{"formula": "Cl (elemental chlorine)", "sg": "Cmce, no. 64", "case": "3 GPa", "xc": "r2SCAN+D3(BJ)", "remark": "without LO-TO splitting", "highest zone-center phonon [cm-1]": 495, "lab value": "Cl (Cmce) at ambient pressure: highest zone-centre phonon 540 cm⁻¹ (15 K, Raman spectroscopy)"}
{"formula": "GaAlTa₄", "sg": "Cmmm, no. 65", "xc": "DFT-LDA", "formation energy [eV/atom]": -0.1}
{"formula": "Ir₃ZrY₂", "sg": "P4/mmm, no. 123", "case": "-2% (001) biaxial strain", "xc": "v2-sregTM", "remark": "doubtful", "density of states within about 0.2 eV of the Fermi level [states/eV per atom]": 0.386}
{"formula": "SnMg₂Si₂O₈", "sg": "C2/m, no. 12", "xc": "HSE06 hybrid DFT", "mean distance from the Si site to its 6 nearest neighbours [Å]": 1.813}
{"formula": "ZrAl₂ (zirconium dialuminide)", "sg": "P6₂22, no. 180", "xc": "GGA-PBEsol", "density of states within about 0.2 eV of the Fermi level [states/eV per atom]": 1.214}
{"formula": "Ag₃SeO₃F₃", "sg": "R3, no. 146", "xc": "SevenNet-0 (machine-learned potential)", "remark": "without LO-TO splitting", "highest zone-center phonon [cm-1]": 586}
{"formula": "FeNi3Pt4", "sg": "I4/mmm", "xc": "EAM (force field)", "shear modulus (Hill average) [GPa]": 55.09, "Young's modulus (Hill average) [GPa]": 152.2, "elastic constant C11 [GPa]": 303.5, "elastic constant C12 [GPa]": 153.0, "elastic constant C13 [GPa]": 196.0, "elastic constant C33 [GPa]": 227.2}
{"formula": "RuCa₄O₆", "sg": "R3̄c, no. 167", "case": "-1.6% uniaxial deformation along [0001]", "xc": "r2SCAN meta-GGA", "magnetic moment [μB/atom]": 0.2}